First-principles data

With HSE06+D3, we obtain for a sheet of ordered Sn0.75Ge0.25SSe [Pm] (2-layer) a computed Eg^dir of 1.321 eV.

With HISS, we obtain for the (100) surface of CdZn2S3 [Imm2] (9.7 Å film) a computed Eg^dir of 3.610 eV.

Calculations on a sheet of GeTe [P3m1] (2 layers) with HSE yield a computed Eg^dir of 2.041 eV.

With HSE12s, we obtain for a (11-20) slab of PdPbF6 [R-3m] (t_film = 11.0 Å) a computed Eg^dir of 3.963 eV.

Calculations on a (100) slab of YRhPO [P4/nmm] (t_film = 7.8 Å) with HSE (remark: doubtful) yield a computed Eg^dir of 0.762 eV.

Calculations on Cs3GaF6 [R-3] with HISS+SOC yield a computed Eg^dir of 9.332 eV.

Calculations on ScGaAl2O6 [P-3m1] with r2SCAN+rVV10 yield a computed Eg^dir of 4.101 eV.

With optB86b-vdW, we obtain for a (001) slab of MgZrN2 [Pnma] (t_film = 11.1 Å) a computed Eg^dir of 1.476 eV.

Calculations on a (11-20) slab of BeZn4S3Te2 [R3m] (t_film = 5.9 Å) with HSE12s yield a computed Eg^dir of 2.525 eV.

Calculations on a sheet of SrPb2O2Cl2 [C2/m] (3-layer) with HISS yield a computed Eg^dir of 3.985 eV.

With GGA-PBEsol, we obtain for a (100) slab of BaSrZnP2 [Cmc21] (t_film = 8.5 Å) a computed Eg^dir of 0.744 eV.

Calculations on a (11-20) slab of ordered Ba0.5Ca0.5AuAs [P-3m1] (t_film = 8.9 Å) with HSE yield a computed Eg^dir of 0.256 eV.

With HISS+SOC, we obtain for AlSb (aluminum antimonide) [P42/mnm] a computed Eg^dir of 1.544 eV. As measured, AlSb (F-43m) has a smallest direct gap of 2.22 eV.

Calculations on CsAlTe2 [C2/c] with MS0 yield a computed Eg^dir of 2.821 eV.

Calculations on Al5NP3As [Imm2] with HSE12s yield a computed Eg^dir of 1.851 eV.

Calculations on a (010) slab of CaBiO2Cl [P21/m] (t_film = 10.2 Å) with HSE yield a computed Eg^dir of 4.287 eV.

With HSE, we obtain for MgTiO3 (magnesium metatitanate) [P-1] a computed Eg^dir of 5.396 eV. In the lab, MgTiO3 (geikielite, R-3) shows a band gap of 3.7 eV.

Calculations on a (100) slab of In2BSb3 [I-4m2] (t_film = 8.5 Å) with HSE (remark: doubtful) yield a computed Eg^dir of 0.239 eV.

Calculations on the (100) surface of AgInSe2 [Pna21] (11.0 Å film) with r2SCAN+rVV10 yield a computed Eg^dir of 1.083 eV. Measurements on bulk AgInSe2 (I-42d) find a band gap of 1.2 eV.

Calculations on Li2H6PtO6 [P-3] with HSE06+D3 yield a computed Eg^dir of 4.629 eV.

With HSEsol, we obtain for a (010) slab of Ba2CN2Br2 [C2/m] (t_film = 9.2 Å) a computed Eg^dir of 4.097 eV.

Calculations on a sheet of ZrGeSSe3 [Cmc21] (2-layer) with HSE03 yield a computed Eg^dir of 1.457 eV.

Calculations on a (010) slab of ordered Sc0.6In0.2Ga0.2N [Imm2] (t_film = 9.0 Å) with MS0 yield a computed Eg^dir of 1.456 eV.

Calculations on a (010) slab of BaCaCdAs2 [Cmc21] (t_film = 8.8 Å) with GGA-PBEsol yield a computed Eg^dir of 0.546 eV.